Calculated properties

Compound & Space group & Case & Functional & Remark & Electron affinity [eV] & experiment \\
\hline
Sc3In2N5 & Immm & (010) surface, 6.9 Å film & DFT-PBE & - & 3.18 & - \\
SnGe2SeTe2 & P3m1, No. 156 & (11-20) slab, d_slab = 8.3 Å & rSCAN & - & 4.05 & - \\
diamond-cubic Ge & Fd-3m & (110) surface, 8.0 Å film, hydrogen-capped & DFT-PBEsol & - & 3.52 & - \\
CsBaI3 & Pnma, No. 62 & (010) slab, d_slab = 7.9 Å & DFT-PBEsol & - & 2.02 & - \\
α-GeSe & Pnma, No. 62 & nanosheet, 3-layer slab & DFT (LDA) & - & 3.92 & GeSe (Pnma): electron affinity 4.27 eV (ionisation energy less the band gap) \\
WSeTe & P63mc & sheet, 1 layer & DFT (LDA) & doubtful & 4.13 & - \\
CuInS2 & P3m1, No. 156 & (11-20) slab, d_slab = 3.9 Å & DFT-PBE & - & 4.09 & CuInS2 (chalcopyrite, I-42d): electron affinity 4.04 eV \\
AlB2P3 & P3m1, No. 156 & (11-20) slab, d_slab = 8.5 Å & DFT-PBE & - & 4.70 & - \\
cuprite (Cu2O) & - & (111) slab, d_slab = 9.8 Å & DFT-PBEsol & - & 4.35 & Cu2O (cuprite, Pn-3m): electron affinity 3.3 eV (approximate) \\
Ge5Si & P3m1, No. 156 & (11-20) slab, 6.0 Å thick hydrogen-passivated film & DFT-PBEsol & - & 3.43 & - \\
CdSb & Pbca, No. 61 & (001) slab, d_slab = 4.3 Å & DFT-HSE06 & - & 3.36 & - \\
Cu3AlIn2O6 & C2/m, No. 12 & (010) slab, d_slab = 4.7 Å & DFT-PBE & - & 3.81 & - \\
ZnO & - & (110) slab, ~10 Å thick & HSE06@PBE & - & 4.80 & - \\
ordered In0.5Ga0.5Se & - & neutral In on the Ga site in a sheet, supercell size: 32 atoms & TPSS & - & 4.24 & - \\
GaSe & - & sheet, under +2% of biaxial strain in its plane & DFT-r2SCAN & - & 3.88 & - \\
Hg2SeTe & R3m & (11-20) surface, 4.6 Å film & HSE03 & - & 3.82 & - \\